Simulation summary

## Ba2Zn2P3 (C2/m), interstitial C
r²SCAN+rVV10 results
remark: with the framework broken
C binding energy (one added atom): -1.92 eV

## FeCo4Ga3 (110) surface (P4/mmm)
DFT-r2SCAN results
surface formation energy: 1.80 J/m²

## Co8MnRh15S32 (R-3m)
DFT-HSE06 results
calculated bandgap energy: 0.37 eV

## Ni2GaO2(BO3) (Pbam)
r²SCAN+U results
shear modulus G: 86 GPa
E: 224 GPa

## KSr2TaO5 (011) surface (Immm)
r²SCAN+rVV10 results
semi-local DFT electron affinity (EA): -0.21 eV
ionisation potential from a semi-local functional: 3.69 eV

## HfBi2 (Pnnm)
r²SCAN+rVV10 results
elongation of the Wulff shape: 1.01
flatness of the Wulff polyhedron: 1
area fraction of the dominant facet family in the Wulff shape: 21 %
⟨γ⟩_Wulff: 0.91 J/m²
5 nm particle formation energy: -0.011 eV per atom
sphericity of the equilibrium crystal shape: 0.96

## wurtzite gallium nitride, Co incorporated on the Ga sublattice (CoGa)
the study of a defect (r²SCAN, against HSE06's band edges) results
ΔH_f of the defect at E_F = E_VBM + E_g/2 in its most favorable growth limit: 2.47 eV

## dilead molybdate (Pb2MoO5) (C2/m)
DFT-HSE06 results
E_f: -1.61 eV per atom
experimental value: formation enthalpy -1274 kJ/mol (298.15 K, solution calorimetry)

## CoGe15Te8Se8 (P1)
DFT-r2SCAN results
E_f: -0.08 eV per atom

## thallium (Tl) (P63/mmc), (10-11) surface plane
r²SCAN+rVV10 results
surface formation energy: 0.52 J/m²
experimental value: Tl (phase not stated): mean surface energy 0.562 J/m² (525 to 559 K)

## CdC6H9N9·3H2O (Cc)
r²SCAN+rVV10 results
self-trapped hole (STH) level above E_v: 2.52 eV
E_ST (hole): 1.127 eV

## CaCo2As2 (I4/mmm)
DFT-r2SCAN results
crystallographic density D_x: 6.31 g/cm³
energy relative to competing phases: 1 meV/atom
cohesive energy (E_coh): 4.05 eV per atom
total density of states (TDOS) at E_F: 0.43 per eV per atom